| Formula | Symmetry | Case | Method | Remark | Result | experimental value |
|---|---|---|---|---|---|---|
| Al3AsSb2 | P3m1 | -1.5% biaxial strain in the (11-20) plane | PBE0 | doubtful: it includes the strain energy of another functional's geometry | energy relative to the unstrained cell -0.190 meV/atom | - |
| cubic diamond (carbon) | - | -0.5% uniaxial strain along [110] | r²SCAN | - | lowest optical phonon at the zone centre (negative if imaginary) 1323 cm⁻¹; mean electronic relative permittivity 5.772; long-wavelength refractive index (mean over directions) 2.402 | unstrained C (diamond, Fd-3m): electronic permittivity 5.5 (300 K), refractive index 2.417 (visible light) |
| HfTaNbZrO8 | Cmm2 | +2% uniaxial strain along [100] | r²SCAN | doubtful | density of states within about 0.4 eV of the Fermi level 0.485 states/eV per atom | - |
| NbPtSe2Te2 | P2/m | - | PBE+D3(BJ) | - | density 8.100 g/cm³; mean distance to the nearest neighbour 2.632 Å; lattice constant a 5.797 Å; lattice constant b 3.686 Å; lattice constant c 6.736 Å; β of the conventional cell 92.68 ° | - |
| simple cubic arsenic | - | - | MACE-MPA-0 (machine-learned potential) | - | volume 20.2 Å³/atom | As (R-3m): volume 21.33 Å³/atom (78 K, diffraction) |
| cadmium(II) bromide | - | free-standing 2D crystal, -0.75% biaxial strain in its plane | HSE | - | ionization energy 8.02 eV | - |
| cubic cadmium sulphide | F-43m | - | GLLB-SC | - | hole mass (harmonic mean over directions) 0.378 m_e | CdS (wurtzite, P63mc): hole mass 0.8 m_e |
| InGa2N3 | P3m1 | +4.5% shear strain between [11-20] and [0001] | PET-OMat-S (machine-learned potential) | - | energy relative to the unstrained cell 5.522 meV/atom; shear stress 2.982 GPa | - |
| FeRe2CSn | P4/mmm | - | GGA-PBEsol | not the ground state | calculated band gap 0.00 eV | - |
| ZrV3N4 (zirconium vanadium nitride) | Pm-3m | on the lattice of Hf3ZrN4 | r²SCAN | - | net magnetic moment 0.80 μB/atom | - |
| W-Ir-Co-Al compound WIrCoAl | P4mm | - | GGA-PBEsol | without LO-TO splitting | highest zone-center phonon frequency 358 cm-1 | - |
| In4TeSeS2 | P3m1 | - | PBE+D3(BJ) | - | shear modulus (Hill average) 14.92 GPa; Young's modulus (Hill average) 37.91 GPa; elastic constant C11 61.99 GPa; elastic constant C12 24.71 GPa; elastic constant C13 13.32 GPa; elastic constant C33 35.31 GPa | - |